First-principles data

compound; symmetry; case; method; remark; calculated band-gap energy [eV]; expt.
rhombohedral Ta4Li2O11; R-3c, #167; -; evGW0; -; 5.64; -
triclinic V24Al7BO72; P-1, #2; -; hybrid DFT (HSE06); -; 3.69; -
tetragonal Hf2Ba3O7; I4/mmm, #139; -; G0W0 with spin-orbit coupling; -; 5.67; -
La2O2Te; I4/mmm; -; hybrid DFT (HSE06); -; 2.77; -
BaCaO2; I41/amd; -; hybrid DFT (HSE06); -; 3.89; -
rhombohedral ZnMgTeSe; R3m, #160; -; hybrid DFT (HSE06); -; 2.54; -
monoclinic manganese metasilicate; C2/c, #15; -; hybrid DFT (HSE06); -; 4.21; -
TlSb; C2/m; -; hybrid DFT (HSE06); -; 0.00; -
tetragonal ZnCu2BaSe3; P4_2/mmc, #131; -; r²SCAN+rVV10; -; 0.00; -
kesterite copper zinc germanium selenide; -; non-spin-polarized; r²SCANh; -; 1.01; Cu2ZnGeSe4 (I-4): band gap = 1.38 eV (powder, diffuse reflectance)
orthorhombic AlY3C3; Pmma, #51; -; r²SCAN+D4; -; 0.00; -
orthorhombic ferric titanate; Cmcm, #63; -; hybrid DFT (HSE06); -; 3.56; band gap = 2.1 eV
monoclinic W8RuSn7O32; C2, #5; -; hybrid DFT (HSE06); -; 2.03; -
monoclinic BiSb7Te12; C2/m, #12; -; hybrid DFT (HSE06); -; 0.53; -
(NO2)8Pd(AsF6)7F6; P-1; -; hybrid DFT (HSE06); -; 1.67; -
Na2Ni3O5; C2/m; -; r²SCAN+U+rVV10; -; 0.00; -
Mg2CdWO6; R3; -; hybrid DFT (HSE06); -; 4.23; -
rhombohedral lithium nitrate; R-3c, #167; -; hybrid DFT (HSE06); -; 5.24; -
KCrO2; P63/mmc; -; hybrid DFT (HSE06); -; 4.88; -
monoclinic HgTlSe; P2_1/c, #14; -; DFT (r2SCAN); -; 0.92; -
tetragonal GaInCu2S4; I-4, #82; -; hybrid DFT (HSE06); -; 1.67; -
LuInO3; P63cm; -; HSE06 with spin-orbit coupling; -; 3.33; -
orthorhombic HfSr2O4; Pbam, #55; -; hybrid DFT (HSE06); -; 5.03; -
InN; F-43m; -; hybrid DFT (HSE06); -; 0.50; band gap = 0.61 eV (zincblende, direct)
ZnInGaO4; P21/m; -; hybrid DFT (HSE06); -; 2.83; ZnInGaO4 (phase not stated): band gap = 3.4 eV
orthorhombic VLiN2; Pna2_1, #33; -; hybrid DFT (HSE06); -; 2.28; -
Ag8RhV7F48; R-3; -; hybrid DFT (HSE06); -; 0.71; -
SrNiIr; Imma; -; DFT (r2SCAN); -; 0.00; -
monoclinic ZrO2; P21/c; -; evGW0; -; 5.80; band gap = 5.3 eV
Ge(TeO3)2; P21/c; -; hybrid DFT (HSE06); -; 5.26; -
InSbS4; I-4; -; DD-RSH-CAM with spin-orbit coupling; -; 3.36; -
monoclinic AuTb6Sb5; C2/m, #12; -; hybrid DFT (HSE06); 4f levels left out; 0.00; -